Relaxed structures from a DFT study of I on C's site in C (Fd-3m)

They can include metastable forms and reference structures, such as a clean host or a free molecule. Learned potentials proposed many of the starting structures, and made any amorphous part.

A periodic cell (C279I, charge +3), relaxed in r2SCAN:
280
Lattice="0 -7.1195 10.6792 -7.1195 -10.6792 0 10.6792 0 -7.1195" pbc="T T T"
I 4.005 -10.235 -6.675
C 9.277 -1.403 -6.681
C 4.894 -7.535 -5.784
C 6.678 -5.777 -5.785
C 8.45 -4.01 -5.785
C 8.427 -0.446 -5.785
C 2.91 -9.14 -5.58
C 5.79 -6.662 -4.888
C 7.564 -4.894 -4.891
C 5.781 -3.115 -4.893
C 9.339 -3.126 -4.888
C 7.554 -1.342 -4.889
C 2.157 -10.228 -4.827
C 3.997 -8.385 -4.827
C 3.114 -11.124 -3.977
C 1.289 -9.333 -3.958
C 4.893 -9.342 -3.978
C 6.676 -7.561 -4.003
C 3.103 -7.517 -3.959
C 4.893 -5.773 -3.999
C 6.674 -4.002 -4.005
C 4.893 -2.224 -4.005
C 8.452 -2.227 -4.003
C 6.668 -0.445 -4
C 2.218 -12.02 -3.104
C 0.423 -10.234 -3.09
C 4.003 -10.232 -3.096
C 2.214 -8.443 -3.089
C 5.788 -8.447 -3.105
C 0.444 -6.67 -3.111
C 7.565 -6.672 -3.114
C 4.003 -6.649 -3.092
C 2.226 -4.89 -3.11
C 5.786 -4.889 -3.114
C 4.008 -3.115 -3.115
C 7.564 -3.116 -3.114
C 5.785 -1.338 -3.114
C 3.115 -12.909 -2.219
C -2.217 -11.124 -2.228
C 1.329 -11.123 -2.215
C 4.898 -11.124 -2.216
C -0.454 -9.34 -2.212
C 3.109 -9.339 -2.211
C 1.328 -7.556 -2.211
C 4.889 -7.558 -2.219
C -0.444 -5.783 -2.224
C 3.113 -5.772 -2.211
C 6.672 -5.783 -2.227
C 1.335 -4.009 -2.227
C 4.896 -4.002 -2.222
C 8.455 -4.005 -2.227
C 3.118 -2.226 -2.226
C 6.677 -2.225 -2.225
C 2.222 -13.794 -1.335
C 0.445 -12.016 -1.33
C 4.003 -12.01 -1.335
C -1.334 -10.234 -1.33
C 2.221 -10.233 -1.328
C 5.785 -10.232 -1.331
C 0.443 -8.452 -1.326
C 4.002 -8.451 -1.329
C 7.561 -8.453 -1.34
C -3.091 -8.444 -1.343
C -1.328 -6.67 -1.334
C 2.224 -6.67 -1.326
C 5.779 -6.673 -1.339
C 0.448 -4.898 -1.335
C 4.007 -4.891 -1.329
C 7.564 -4.894 -1.34
C 2.233 -3.124 -1.339
C 5.791 -3.116 -1.336
C 4.018 -1.341 -1.34
C 3.115 -14.68 -0.453
C 4.897 -12.893 -0.456
C 6.661 -7.566 -0.457
C -3.959 -7.518 -0.454
C 8.449 -5.786 -0.456
C 1.335 -12.904 -0.444
C -3.976 -11.125 -0.445
C -0.442 -11.124 -0.441
C 3.113 -11.122 -0.444
C -2.214 -9.339 -0.444
C 1.333 -9.342 -0.44
C 4.889 -9.344 -0.445
C -0.443 -7.561 -0.441
C 3.112 -7.562 -0.44
C -2.214 -5.774 -0.447
C 1.335 -5.785 -0.44
C 4.894 -5.785 -0.444
C -0.445 -4.014 -0.448
C 3.121 -4.01 -0.439
C 6.677 -4.007 -0.446
C 1.337 -2.252 -0.444
C 4.906 -2.23 -0.444
C 0.445 -13.794 0.443
C 4.004 -13.771 0.422
C -1.327 -12.017 0.446
C 2.222 -12.01 0.444
C 5.784 -12.008 0.441
C -3.095 -10.234 0.447
C 0.447 -10.233 0.447
C 4.001 -10.233 0.445
C -1.328 -8.451 0.449
C 2.224 -8.454 0.448
C 5.776 -8.456 0.44
C -4.827 -8.386 0.439
C -3.091 -6.651 0.446
C 0.447 -6.675 0.449
C 4.004 -6.676 0.446
C 7.543 -6.677 0.419
C -1.331 -4.894 0.447
C 2.229 -4.901 0.448
C 5.789 -4.9 0.443
C 9.338 -4.89 0.433
C 0.448 -3.134 0.447
C 4.031 -3.137 0.447
C 2.294 -1.402 0.452
C 1.334 -14.683 1.332
C -3.958 -12.95 1.346
C -0.44 -12.906 1.337
C 3.114 -12.895 1.329
C -2.21 -11.128 1.34
C 1.335 -11.121 1.335
C 4.891 -11.122 1.332
C 6.661 -9.351 1.327
C -3.977 -9.343 1.336
C -0.441 -9.343 1.337
C 3.113 -9.343 1.336
C -2.216 -7.558 1.336
C 1.336 -7.565 1.337
C 4.89 -7.567 1.333
C 8.409 -7.576 1.288
C -0.443 -5.785 1.337
C 3.117 -5.789 1.338
C 6.67 -5.79 1.329
C 10.234 -5.785 1.306
C 1.341 -4.018 1.341
C 4.907 -4.019 1.336
C -0.445 -2.252 1.336
C -5.58 -11.328 1.539
C 4.011 -15.507 2.157
C -1.33 -13.798 2.224
C 2.218 -13.783 2.218
C -3.089 -12.024 2.235
C 0.446 -12.01 2.223
C 4.001 -12.008 2.221
C -1.327 -10.232 2.228
C 2.224 -10.232 2.224
C 5.776 -10.237 2.222
C 0.447 -8.454 2.226
C 4.002 -8.455 2.224
C 7.539 -8.466 2.213
C -3.103 -8.447 2.232
C -1.33 -6.674 2.228
C 2.226 -6.678 2.226
C 5.779 -6.678 2.221
C 9.278 -6.682 2.156
C 0.447 -4.902 2.229
C 4.01 -4.903 2.226
C 7.556 -4.891 2.217
C 2.237 -3.14 2.236
C -6.667 -12.082 2.293
C -4.827 -10.239 2.292
C 1.308 -16.465 3.113
C -0.449 -14.681 3.115
C 3.114 -14.656 3.114
C -2.213 -12.91 3.12
C 1.33 -12.895 3.114
C 4.894 -12.893 3.11
C -0.442 -11.122 3.116
C 3.113 -11.12 3.113
C 6.662 -11.133 3.111
C 8.408 -9.39 3.104
C -2.216 -9.344 3.12
C 1.336 -9.343 3.114
C 4.889 -9.346 3.112
C -0.442 -7.564 3.115
C 3.114 -7.566 3.114
C 6.662 -7.57 3.109
C -2.225 -5.786 3.115
C 1.337 -5.79 3.116
C 4.894 -5.79 3.115
C -0.444 -4.014 3.12
C 3.123 -4.018 3.121
C -5.774 -12.95 3.161
C -3.959 -11.134 3.159
C -1.338 -15.574 4.002
C 2.158 -15.506 4.01
C -3.11 -13.798 4.006
C 0.425 -13.772 4.004
C 4.003 -13.774 4.005
C -4.884 -12.024 4.028
C -1.333 -12.01 4.007
C 2.222 -12.007 4.003
C 5.78 -12.013 4.005
C 7.541 -10.257 4.004
C -3.093 -10.233 4.025
C 0.447 -10.232 4.003
C 4.003 -10.233 4.003
C -1.33 -8.453 4.004
C 2.226 -8.455 4.003
C 5.778 -8.459 4.003
C 0.447 -6.677 4.003
C 4.005 -6.679 4.003
C 7.546 -6.676 4.002
C -1.336 -4.899 4.005
C 2.228 -4.903 4.007
C 0.446 -3.139 4.027
C -0.454 -16.46 4.895
C -2.223 -14.684 4.894
C 1.29 -14.638 4.905
C -3.997 -12.909 4.903
C -0.454 -12.895 4.895
C 3.11 -12.889 4.898
C -2.216 -11.124 4.904
C 1.334 -11.121 4.893
C 4.891 -11.121 4.894
C -4.003 -9.344 4.899
C -0.443 -9.345 4.891
C 3.115 -9.344 4.891
C 6.665 -9.35 4.894
C -2.226 -7.566 4.89
C 1.337 -7.566 4.891
C 4.894 -7.566 4.892
C -0.444 -5.788 4.892
C 3.118 -5.788 4.892
C 1.339 -4.018 4.904
C -3.11 -15.575 5.778
C 0.422 -15.563 5.794
C -4.891 -13.795 5.784
C -1.339 -13.791 5.785
C 2.215 -13.769 5.795
C -3.111 -12.014 5.789
C 0.443 -12.013 5.78
C 4.004 -12.006 5.788
C -1.33 -10.237 5.783
C 2.227 -10.233 5.78
C 0.447 -8.457 5.777
C 4.006 -8.457 5.78
C -1.338 -6.676 5.777
C 2.229 -6.678 5.778
C 5.785 -6.676 5.781
C 0.445 -4.9 5.784
C -2.214 -16.462 6.664
C -3.997 -14.68 6.665
C -0.453 -14.676 6.68
C -2.225 -12.904 6.675
C 1.329 -12.892 6.681
C -4.005 -11.123 6.673
C -0.444 -11.133 6.666
C 3.113 -11.119 6.676
C -2.231 -9.35 6.662
C 1.336 -9.349 6.665
C -0.449 -7.57 6.659
C 3.121 -7.565 6.666
C 1.34 -5.785 6.664
C -3.091 -17.355 7.541
C -4.884 -15.566 7.541
C 0.447 -10.255 7.543
C -1.345 -8.464 7.539
C 0.445 -6.677 7.544
C -1.334 -15.571 7.565
C -3.112 -13.792 7.562
C -1.335 -12.019 7.561
C -3.118 -10.236 7.56
C 2.233 -8.461 7.553
C -3.958 -16.454 8.409
C -5.775 -14.639 8.408
C -4.001 -12.894 8.447
C -2.23 -11.133 8.446
C -0.455 -9.389 8.409
C 1.337 -7.566 8.426
C -2.215 -14.676 8.451
C -4.826 -17.348 9.278
C -4.887 -13.771 9.334
C -3.115 -12.013 9.341
C -1.344 -10.257 9.334
C 0.44 -8.521 9.277
C -5.581 -16.26 10.031
C -0.648 -7.769 10.03

A periodic cell (C279I, charge +1), relaxed in r2SCAN with forces of up to 0.12 eV/Å left:
280
Lattice="0 -7.1195 10.6792 -7.1195 -10.6792 0 10.6792 0 -7.1195" pbc="T T T"
C 9.28 -1.4 -6.74
I 3.843 -10.392 -6.516
C 4.886 -7.534 -5.773
C 6.674 -5.777 -5.783
C 8.453 -4.006 -5.789
C 8.441 -0.429 -5.801
C 2.899 -9.005 -5.57
C 5.786 -6.66 -4.888
C 7.565 -4.891 -4.894
C 5.784 -3.112 -4.896
C 9.349 -3.114 -4.899
C 7.565 -1.331 -4.9
C 2.159 -10.167 -4.83
C 3.981 -8.349 -4.822
C 3.129 -11.107 -3.992
C 1.281 -9.314 -3.952
C 4.895 -9.339 -3.986
C 6.673 -7.56 -4.004
C 4.892 -5.769 -3.996
C 6.676 -3.998 -4.006
C 4.895 -2.224 -4.005
C 8.461 -2.217 -4.012
C 6.672 -0.44 -4.004
C 3.105 -7.496 -3.942
C 2.228 -12.008 -3.116
C 0.422 -10.225 -3.091
C 4.008 -10.226 -3.101
C 2.21 -8.43 -3.083
C 5.784 -8.448 -3.11
C 0.437 -6.668 -3.107
C 7.563 -6.672 -3.117
C 3.999 -6.638 -3.082
C 2.223 -4.886 -3.107
C 5.786 -4.886 -3.114
C 4.007 -3.112 -3.114
C 7.569 -3.109 -3.12
C 5.788 -1.335 -3.116
C 3.118 -12.905 -2.223
C -2.219 -11.126 -2.225
C 1.332 -11.118 -2.221
C 4.899 -11.125 -2.216
C -0.459 -9.341 -2.209
C 3.109 -9.334 -2.214
C 1.326 -7.551 -2.206
C 4.887 -7.554 -2.22
C -0.45 -5.785 -2.221
C 3.113 -5.765 -2.206
C 6.671 -5.781 -2.229
C 1.334 -4.009 -2.226
C 4.897 -4 -2.223
C 8.455 -4.001 -2.231
C 3.118 -2.226 -2.225
C 6.679 -2.223 -2.228
C 2.224 -13.792 -1.339
C 0.446 -12.013 -1.335
C 4.004 -12.013 -1.333
C -1.338 -10.234 -1.327
C 2.221 -10.23 -1.331
C 5.782 -10.234 -1.331
C -3.112 -8.456 -1.33
C 7.556 -8.455 -1.343
C 0.438 -8.449 -1.324
C 3.999 -8.449 -1.331
C -1.337 -6.674 -1.33
C 2.222 -6.665 -1.323
C 5.776 -6.673 -1.342
C 0.444 -4.898 -1.334
C 4.006 -4.888 -1.327
C 7.564 -4.892 -1.343
C 2.231 -3.12 -1.335
C 5.792 -3.115 -1.337
C 4.018 -1.341 -1.337
C 3.112 -14.683 -0.452
C 6.655 -7.565 -0.464
C 8.445 -5.786 -0.46
C -0.447 -4.014 -0.45
C 1.335 -12.903 -0.447
C 4.892 -12.903 -0.447
C -3.976 -11.136 -0.438
C -0.443 -11.124 -0.442
C 3.111 -11.122 -0.445
C -2.221 -9.344 -0.438
C 1.331 -9.341 -0.44
C 4.887 -9.344 -0.447
C -0.448 -7.561 -0.437
C 3.111 -7.561 -0.44
C -3.991 -7.547 -0.438
C -2.225 -5.783 -0.443
C 1.334 -5.783 -0.438
C 4.894 -5.784 -0.445
C 3.124 -4.009 -0.439
C 6.678 -4.006 -0.448
C 1.339 -2.244 -0.446
C 4.909 -2.232 -0.443
C 0.446 -13.795 0.442
C 3.999 -13.786 0.436
C -1.326 -12.017 0.447
C 2.221 -12.011 0.443
C 5.779 -12.016 0.445
C 0.444 -10.232 0.447
C 3.999 -10.234 0.443
C 2.222 -8.452 0.447
C 5.772 -8.457 0.436
C -3.108 -6.665 0.45
C 4.003 -6.675 0.446
C 7.531 -6.679 0.409
C -1.334 -4.896 0.445
C 2.229 -4.898 0.449
C 5.791 -4.902 0.443
C 9.337 -4.892 0.431
C 0.452 -3.129 0.441
C -3.098 -10.237 0.452
C -1.333 -8.452 0.451
C -4.872 -8.428 0.456
C 0.445 -6.673 0.45
C 4.04 -3.147 0.45
C 2.329 -1.408 0.467
C 1.333 -14.684 1.331
C -3.937 -12.967 1.344
C -0.441 -12.906 1.335
C 3.109 -12.898 1.331
C -2.21 -11.131 1.344
C 1.332 -11.121 1.334
C 4.886 -11.125 1.332
C 6.655 -9.352 1.322
C -3.978 -9.349 1.348
C -0.443 -9.342 1.339
C 3.111 -9.343 1.334
C -2.22 -7.56 1.34
C 1.334 -7.564 1.338
C 4.889 -7.567 1.332
C 8.392 -7.573 1.268
C -0.444 -5.784 1.338
C 3.117 -5.789 1.338
C 6.669 -5.791 1.325
C 10.222 -5.791 1.304
C 1.344 -4.015 1.34
C 4.913 -4.023 1.336
C -0.429 -2.238 1.319
C -5.449 -11.337 1.548
C 9.272 -6.697 2.12
C 3.993 -15.55 2.199
C -1.327 -13.802 2.225
C 2.216 -13.782 2.22
C -3.078 -12.032 2.244
C 0.443 -12.01 2.223
C 3.998 -12.011 2.223
C -1.328 -10.233 2.23
C 2.222 -10.232 2.224
C 5.773 -10.24 2.22
C 0.446 -8.453 2.227
C 4.002 -8.456 2.223
C 7.533 -8.468 2.201
C -3.105 -8.449 2.233
C -1.333 -6.672 2.228
C 2.226 -6.677 2.227
C 5.78 -6.679 2.22
C 0.448 -4.898 2.228
C 4.013 -4.907 2.227
C 7.559 -4.894 2.219
C 2.248 -3.146 2.239
C -6.61 -12.079 2.29
C -4.793 -10.254 2.298
C 1.315 -16.462 3.11
C -0.45 -14.682 3.115
C 3.1 -14.655 3.119
C -2.208 -12.914 3.125
C 1.325 -12.893 3.115
C 4.887 -12.899 3.115
C -0.444 -11.122 3.117
C 3.11 -11.121 3.113
C 6.658 -11.136 3.112
C 8.402 -9.396 3.086
C -2.215 -9.344 3.124
C 1.335 -9.343 3.114
C 4.889 -9.346 3.112
C -0.443 -7.563 3.116
C 3.115 -7.567 3.114
C 6.663 -7.569 3.105
C -2.225 -5.782 3.114
C 1.337 -5.789 3.117
C 4.895 -5.791 3.115
C -0.44 -4.008 3.116
C 3.127 -4.023 3.123
C -5.756 -12.956 3.167
C -3.941 -11.13 3.178
C -1.339 -15.575 4.005
C 2.151 -15.471 4.025
C -3.109 -13.802 4.012
C 0.41 -13.762 4.006
C 3.997 -13.776 4.008
C -4.874 -12.026 4.036
C -1.335 -12.01 4.012
C 2.219 -12.006 4.004
C 5.776 -12.016 4.004
C 7.541 -10.257 3.996
C -3.085 -10.235 4.038
C 0.445 -10.233 4.003
C 4.002 -10.234 4.002
C -1.331 -8.453 4.005
C 2.225 -8.456 4.003
C 5.78 -8.457 4.001
C 0.447 -6.676 4.004
C 4.006 -6.68 4.004
C 7.55 -6.67 3.997
C -1.335 -4.894 4.003
C 2.229 -4.905 4.011
C 0.453 -3.138 4.027
C -0.455 -16.458 4.896
C -2.226 -14.687 4.899
C 1.271 -14.618 4.901
C -3.996 -12.913 4.911
C -0.461 -12.891 4.896
C 3.105 -12.887 4.901
C -2.213 -11.125 4.91
C 1.331 -11.122 4.893
C 4.891 -11.12 4.894
C -4.005 -9.344 4.899
C -0.444 -9.346 4.892
C 3.115 -9.345 4.892
C 6.67 -9.345 4.889
C -2.229 -7.564 4.889
C 1.336 -7.568 4.892
C 4.894 -7.567 4.893
C -0.446 -5.787 4.891
C 3.117 -5.792 4.896
C 1.337 -4.02 4.907
C -3.115 -15.579 5.786
C 0.413 -15.552 5.797
C -4.893 -13.801 5.793
C -1.346 -13.79 5.788
C 2.205 -13.756 5.802
C -3.113 -12.018 5.795
C 0.437 -12.013 5.781
C 4.002 -12.004 5.788
C -1.332 -10.241 5.784
C 2.225 -10.235 5.78
C 0.445 -8.459 5.777
C 4.006 -8.457 5.781
C -1.339 -6.676 5.775
C 2.226 -6.68 5.782
C 5.782 -6.674 5.783
C 0.445 -4.902 5.786
C -2.224 -16.465 6.674
C -4.005 -14.689 6.678
C -0.463 -14.673 6.684
C -2.23 -12.908 6.679
C 1.324 -12.886 6.684
C -4.01 -11.127 6.675
C -0.447 -11.138 6.662
C 3.114 -11.118 6.677
C -2.236 -9.354 6.657
C 1.334 -9.353 6.664
C -0.452 -7.573 6.658
C 3.118 -7.569 6.669
C 1.334 -5.791 6.669
C 0.443 -10.268 7.533
C -1.353 -8.473 7.527
C 0.441 -6.681 7.547
C -3.107 -17.358 7.557
C -4.897 -15.579 7.561
C -1.344 -15.572 7.572
C -3.12 -13.798 7.569
C -1.339 -12.024 7.561
C -3.123 -10.241 7.558
C 2.229 -8.462 7.553
C -3.989 -16.47 8.44
C -5.792 -14.669 8.438
C -2.235 -11.141 8.444
C -0.452 -9.408 8.389
C 1.329 -7.578 8.426
C -2.229 -14.683 8.46
C -4.011 -12.907 8.454
C 0.424 -8.528 9.241
C -4.87 -17.365 9.321
C -4.901 -13.79 9.346
C -3.123 -12.022 9.342
C -1.348 -10.265 9.323
C -0.658 -7.779 9.896
C -5.688 -16.365 10.136

A periodic cell (C279I, charge -1, atomic moments summing to 1.2 μB), relaxed in r2SCAN with forces of up to 0.12 eV/Å left:
280
Lattice="0 -7.1195 10.6792 -7.1195 -10.6792 0 10.6792 0 -7.1195" pbc="T T T"
C 9.231 -1.426 -6.583
C 4.895 -7.557 -5.782
C 6.677 -5.788 -5.778
C 8.452 -4.022 -5.774
C 8.418 -0.461 -5.757
C 2.993 -9.204 -5.656
C 3.996 -8.429 -4.868
C 5.786 -6.677 -4.89
C 7.566 -4.904 -4.886
C 5.785 -3.118 -4.89
C 9.346 -3.143 -4.87
C 7.54 -1.335 -4.872
C 2.18 -10.212 -4.841
C 3.115 -11.12 -3.993
C 1.305 -9.338 -3.969
C 4.894 -9.347 -4
C 6.675 -7.57 -4.002
C 3.116 -7.539 -3.976
C 4.898 -5.783 -3.997
C 6.678 -4.009 -3.999
C 4.898 -2.227 -4.001
C 8.451 -2.23 -3.996
C 6.662 -0.447 -3.989
C 2.223 -12.014 -3.112
C 0.428 -10.231 -3.095
C 4.005 -10.234 -3.11
C 5.781 -8.461 -3.117
C 2.219 -8.447 -3.099
C 0.447 -6.67 -3.106
C 4.005 -6.666 -3.1
C 7.566 -6.684 -3.111
C 2.232 -4.892 -3.102
C 5.791 -4.898 -3.109
C 4.013 -3.116 -3.11
C 7.566 -3.119 -3.107
C 5.782 -1.337 -3.105
C 3.115 -12.903 -2.226
C -2.22 -11.125 -2.221
C 1.331 -11.123 -2.22
C 4.895 -11.126 -2.225
C -0.451 -9.342 -2.212
C 3.111 -9.343 -2.221
C 1.335 -7.56 -2.213
C 4.891 -7.568 -2.226
C -0.439 -5.784 -2.219
C 3.122 -5.783 -2.213
C 6.678 -5.793 -2.221
C 1.347 -4.015 -2.222
C 4.902 -4.009 -2.219
C 8.457 -4.011 -2.219
C 3.126 -2.228 -2.224
C 6.677 -2.228 -2.219
C 7.559 -8.477 -1.352
C 2.227 -13.784 -1.342
C 0.445 -12.013 -1.332
C 4.005 -12.01 -1.341
C -1.335 -10.232 -1.327
C 2.222 -10.234 -1.333
C 5.783 -10.242 -1.339
C 0.444 -8.452 -1.327
C 4 -8.459 -1.336
C -3.097 -8.447 -1.336
C -1.327 -6.672 -1.331
C 2.228 -6.674 -1.326
C 5.78 -6.689 -1.341
C 0.452 -4.897 -1.329
C 4.018 -4.905 -1.326
C 7.571 -4.905 -1.326
C 2.25 -3.138 -1.329
C 5.792 -3.12 -1.33
C 4.013 -1.337 -1.331
C 3.117 -14.66 -0.462
C 4.896 -12.895 -0.457
C 4.885 -9.353 -0.452
C 6.657 -7.58 -0.465
C 1.365 -2.255 -0.463
C 1.334 -12.899 -0.447
C -3.987 -11.121 -0.44
C -0.444 -11.123 -0.442
C 3.111 -11.123 -0.448
C -2.218 -9.341 -0.439
C 1.335 -9.343 -0.442
C -0.441 -7.563 -0.438
C 3.116 -7.567 -0.442
C -3.975 -7.539 -0.441
C -2.214 -5.781 -0.44
C 1.34 -5.786 -0.438
C 4.904 -5.797 -0.442
C 8.464 -5.799 -0.433
C -0.441 -4.008 -0.442
C 3.135 -4.022 -0.441
C 6.682 -4.012 -0.439
C 4.904 -2.231 -0.441
I -6.986 -10.575 0.141
C 0.446 -13.785 0.445
C 4.015 -13.765 0.426
C -1.33 -12.014 0.447
C 2.223 -12.009 0.443
C 5.784 -12.019 0.439
C 0.446 -10.233 0.447
C 3.998 -10.241 0.442
C 2.226 -8.457 0.448
C 5.767 -8.477 0.436
C -4.866 -8.43 0.44
C -3.098 -6.665 0.449
C 4.008 -6.683 0.447
C 7.548 -6.712 0.425
C 9.356 -4.85 0.427
C 0.447 -3.121 0.445
C -3.105 -10.233 0.45
C -1.329 -8.453 0.451
C 0.449 -6.676 0.452
C -1.328 -4.898 0.451
C 2.233 -4.901 0.45
C 5.801 -4.911 0.45
C 4.03 -3.138 0.45
C 2.282 -1.379 0.47
C 8.309 -7.796 1.187
C 1.333 -14.659 1.333
C -3.966 -12.938 1.339
C -0.444 -12.9 1.335
C 3.113 -12.894 1.331
C -2.217 -11.125 1.339
C 1.335 -11.121 1.335
C 4.877 -11.142 1.333
C 6.614 -9.415 1.324
C -3.995 -9.347 1.339
C -0.441 -9.344 1.338
C 3.114 -9.348 1.335
C -2.218 -7.564 1.34
C 1.339 -7.567 1.339
C 4.894 -7.575 1.332
C -0.441 -5.788 1.341
C 3.12 -5.792 1.338
C 6.691 -5.802 1.342
C 10.299 -5.62 1.315
C 1.339 -4.012 1.339
C 4.911 -4.02 1.336
C -0.466 -2.259 1.363
C -5.624 -11.248 1.492
C 9.237 -7.481 2.113
C 4.086 -15.449 2.179
C -1.337 -13.79 2.225
C 2.226 -13.772 2.227
C -3.099 -12.021 2.232
C 0.446 -12.008 2.225
C 3.998 -12.017 2.224
C 5.753 -10.274 2.22
C -1.33 -10.235 2.227
C 2.226 -10.234 2.226
C 7.474 -8.563 2.189
C -3.11 -8.457 2.228
C 0.449 -8.456 2.228
C 4.005 -8.461 2.225
C -1.33 -6.679 2.231
C 2.23 -6.68 2.229
C 5.79 -6.685 2.222
C 0.449 -4.903 2.232
C 4.013 -4.905 2.226
C 7.55 -4.852 2.234
C 2.235 -3.132 2.232
C -6.652 -12.059 2.278
C -4.855 -10.249 2.264
C 9.504 -6.214 2.379
C -0.458 -14.661 3.115
C 3.131 -14.627 3.133
C -5.78 -12.937 3.148
C -2.22 -12.908 3.113
C 1.333 -12.889 3.119
C 4.9 -12.893 3.12
C -3.974 -11.125 3.143
C -0.442 -11.123 3.115
C 3.115 -11.123 3.116
C 6.661 -11.146 3.12
C 4.892 -9.355 3.113
C 8.419 -9.387 3.128
C -2.219 -9.348 3.119
C 1.338 -9.345 3.116
C -0.441 -7.568 3.119
C 3.119 -7.57 3.116
C 6.68 -7.579 3.09
C -2.224 -5.794 3.123
C 1.339 -5.792 3.119
C 4.902 -5.792 3.113
C -0.445 -4.026 3.134
C 3.122 -4.017 3.117
C 1.319 -16.302 3.176
C -1.333 -15.572 4.003
C -3.111 -13.8 4.003
C 0.43 -13.765 4.014
C 4.012 -13.769 4.016
C -4.886 -12.023 4.018
C -1.335 -12.02 4
C 2.227 -12.006 4.01
C 5.783 -12.02 4.01
C 7.545 -10.27 4.009
C -3.098 -10.245 4.016
C 0.45 -10.235 4.005
C 4.006 -10.236 4.007
C -1.33 -8.46 4.006
C 2.229 -8.457 4.007
C 5.791 -8.461 3.999
C 0.449 -6.681 4.01
C 4.012 -6.68 4.004
C 7.58 -6.666 3.99
C -1.332 -4.909 4.017
C 2.231 -4.903 4.007
C 0.449 -3.136 4.023
C 2.18 -15.449 4.084
C -0.441 -16.461 4.89
C -2.221 -14.686 4.893
C 1.309 -14.609 4.936
C -3.999 -12.914 4.896
C -0.451 -12.895 4.895
C 3.118 -12.886 4.909
C -2.216 -11.144 4.885
C 1.338 -11.123 4.897
C 4.896 -11.124 4.901
C -4.008 -9.353 4.888
C -0.442 -9.354 4.892
C 6.669 -9.354 4.899
C 3.12 -9.347 4.895
C -2.226 -7.575 4.895
C 1.337 -7.569 4.899
C 4.905 -7.569 4.888
C -0.444 -5.795 4.904
C 3.12 -5.789 4.894
C 1.338 -4.017 4.902
C -3.107 -15.575 5.781
C 0.436 -15.559 5.798
C -4.89 -13.798 5.783
C -1.335 -13.794 5.786
C 2.221 -13.759 5.814
C -3.112 -12.028 5.781
C 0.447 -12.017 5.784
C 4.009 -12.007 5.794
C -1.333 -10.275 5.757
C 2.23 -10.235 5.786
C 0.446 -8.46 5.789
C 4.017 -8.456 5.778
C -1.335 -6.686 5.79
C 2.231 -6.677 5.784
C 5.791 -6.674 5.781
C 0.448 -4.899 5.787
C -2.232 -9.415 6.614
C -2.212 -16.463 6.667
C -3.994 -14.683 6.668
C -0.447 -14.679 6.682
C -2.221 -12.909 6.675
C 1.339 -12.89 6.691
C -4.009 -11.142 6.666
C -0.437 -11.144 6.663
C 3.12 -11.121 6.683
C 1.342 -9.352 6.67
C -0.465 -7.579 6.679
C 3.134 -7.567 6.66
C 1.336 -5.785 6.676
C -3.093 -17.352 7.549
C -3.127 -10.27 7.548
C 0.452 -10.267 7.549
C -1.367 -8.563 7.473
C 2.25 -8.453 7.541
C -4.877 -15.562 7.554
C -1.332 -15.57 7.568
C -3.107 -13.793 7.564
C -1.33 -12.022 7.564
C 0.436 -6.666 7.578
C -3.966 -16.459 8.427
C -5.741 -14.61 8.428
C -0.429 -9.384 8.42
C 1.366 -7.578 8.42
C -2.215 -14.679 8.457
C -3.988 -12.892 8.453
C -2.22 -11.131 8.454
C 0.533 -8.533 9.238
C -4.838 -17.333 9.301
C -4.866 -13.761 9.34
C -3.106 -12.014 9.345
C -1.331 -10.241 9.344
C -5.655 -16.328 10.115
